Ra2LaOsO6 (radium lanthanum osmium oxide) [Fm-3m, cubic], ε_biax = +2% in the (001) plane by GGA-PBEsol => density of states N(E) averaged over approximately EF ± 0.2 eV 0.228 states/eV per atom, spin polarization ratio near the Fermi energy 49.28 %, highest spin moment of any atom 1.906 μB, strain-induced change in total energy 10.51 meV/atom, average in-plane stress (σxx + σyy)/2 (tensile > 0) 5.353 GPa
Zr-Pd-Hg compound ZrPdHg2 [P4/mmm, tetragonal] by HSE => calculated band gap Eg 0.00 eV
Co-Ni-Al compound CoNi3Al2 [Pmmm, orthorhombic], FM configuration by GGA-PBEsol => total magnetic moment per atom 0.31 μB per atom
Ti-W-Cu-Co compound TiW2CuCo8 [P3m1, trigonal] by MACE-MPA-0 (machine-learned potential) => bulk modulus K 203 GPa
InAl6P7 (indium aluminum phosphide) [R3m, rhombohedral], +1% [11-20] uniaxial strain by HSE => a-axis length 3.910 Å, c lattice constant 67.01 Å, theoretical density 2.754 g/cm^3, average nearest-neighbor distance 2.376 Å, shortest Al–neighbor distance in the first coordination shell 2.352 Å, longest Al–X distance (X = first-shell neighbor) 2.394 Å
CaLi4P2 (calcium lithium phosphide) [Cmmm, orthorhombic] by r²SCAN+D3(BJ) => E_f -0.72 eV/atom
Ta-Au-Cu compound TaAuCu [P4/nmm, tetragonal] by TM => calculated band gap Eg 0.00 eV
Np-Ni compound NpNi2 [R-3m, rhombohedral], +1.5% [0001] uniaxial strain by r²SCAN => atomic volume 14.7 Å^3/atom; vs measured: unstrained NpNi2 (Fd-3m): volume = 14.90 Å³/atom (diffraction)
PbZrS3 (lead zirconium sulfide) [Pm-3m, cubic] by r²SCAN => 50th-percentile optical transition energy 3.135 eV
Co-Ni-Pt compound Co5Ni3Pt2 [Amm2, orthorhombic] by PET-OMat-S (machine-learned potential) => atomic volume 12.0 Å^3/atom
La-Pd-Pt-Al compound La2Pd4Pt2Al [C2/m, monoclinic], +1.2% [001] uniaxial strain by GGA-PBEsol => density of states N(E) averaged over approximately EF ± 0.2 eV 0.365 states/eV per atom, strain-induced change in total energy 0.934 meV/atom, applied uniaxial stress (σ > 0 for tension) 1.343 GPa
In2PAs [P-3m1], P-3m1 order with 25% unlike pairs by r²SCAN => a-axis length 3.924 Å, c lattice constant 26.63 Å, theoretical density 6.277 g/cm^3, average nearest-neighbor distance 2.791 Å
HgZn2Te3 (mercury zinc telluride) [Imm2, orthorhombic] by GGA-PBEsol => E_f -0.31 eV/atom
ordered GeSe0.5Te0.5, freestanding sheet by GW (G0W0 from r²SCAN) => calculated band gap Eg 0.96 eV
As2STe2 [P2/m, monoclinic] by r²SCAN+D4 => calculated band gap Eg 0.37 eV
Sc-Ni-Cu compound Sc3Ni2Cu [P-3m1, trigonal], ε_biax = -1.6% in the (0001) plane by HISS => atomic volume 15.9 Å^3/atom
Rb3ReO4 (rubidium rhenium oxide) [Imm2, orthorhombic] by r²SCAN0 => reflectance at 589 nm 7.971 %, n(589 nm) 1.787, optical constant k at λ = 589 nm 0.000, n(193 nm) 2.114, optical constant k at λ = 193 nm 0.336
Zr6GeSb2 [P-62c, hexagonal] by PET-MAD-S 1.6 (machine-learned potential) => atomic volume 22.1 Å^3/atom
Cs3AuGe4 [Pmmn], +2.4% biaxial strain in the (001) plane by MACE-MPA-0+D3(BJ) (machine-learned potential) => atomic volume 37.3 Å^3/atom; vs measured: unstrained Cs3AuGe4 (Pmmn): volume = 35.69 Å³/atom (diffraction)
CaRh5 [P6/mmm] by GGA-PBEsol => E_f -0.02 eV/atom
MgV2O4 (magnesium vanadium oxide) [Cmcm, orthorhombic], spin-restricted by GGA-PBEsol => calculated band gap Eg 0.00 eV
MgGe2 (magnesium germanide) [P6/mmm, hexagonal] by LDA (VWN) (remark: doubtful: it includes the strain energy of another functional's geometry) => total energy with respect to the R-3m structure 97.46 meV/atom
wurtzite-stannite Cu2HgGeS4 [Pmn21, orthorhombic], ε_biax = +0.75% in the (010) plane by r²SCAN => strain-induced change in total energy 0.847 meV/atom, average in-plane stress (σxx + σyy)/2 (tensile > 0) 0.969 GPa
C10H8 [P21/c], at 0.5 GPa by MACE-MPA-0+D3(BJ) (machine-learned potential) (remark: doubtful: it relaxed to a cell whose proportions differ from the given one's by over 8%) => atomic volume 9.3 Å^3/atom; vs measured: C10H8 (P21/c) at ambient pressure: volume = 9.50 Å³/atom (80 K, diffraction)
LiRu3C (lithium ruthenium carbide) [Pm-3m, cubic] by DFT-LDA (remark: doubtful: it includes the strain energy of another functional's geometry) => E_f 0.32 eV/atom
V3IrN (vanadium iridium nitride) [Pm-3m, cubic] by r²SCAN => min. optical phonon freq. at Γ (imag. as negative) 129.0 1/cm
AlB2-type chromium diboride [P6/mmm, hexagonal], ε_biax = -1% in the (0001) plane by BLYP+SOC => density of states N(E) averaged over approximately EF ± 0.2 eV 0.731 states/eV per atom, highest spin moment of any atom 0.891 μB, maximum on-site orbital magnetic moment (absolute value) 0.010 μB; vs measured: CrB2 (P6/mmm): ordered moment = 0.5 μB (for Cr, in a cycloidal order, by neutron scattering, on a very thin sample)
Ge4Sn2Te3Se3 [C2/m, monoclinic] by r²SCAN => E_f -0.14 eV/atom
Sr2TeCl2 [P-3m1, trigonal] by r²SCAN+D3(BJ) (remark: doubtful) => hole conductivity effective mass (directional harmonic mean) 0.830 m_e
BaCuSi (barium copper silicide) [P63/mmc, hexagonal] by MACE-MPA-0 (machine-learned potential) => GH 22.57 GPa, Young's modulus E in the Hill approximation 57.39 GPa, c11 76.90 GPa, c12 34.89 GPa, c13 20.83 GPa, c33 71.55 GPa
C10H10AuN2S8 [P-1, triclinic] by r²SCAN+D3(BJ) => E_f -0.03 eV/atom
Ta3NbFe4Co4Ga4 [P-43m] by PET-OMat-S (machine-learned potential) => atomic volume 13.1 Å^3/atom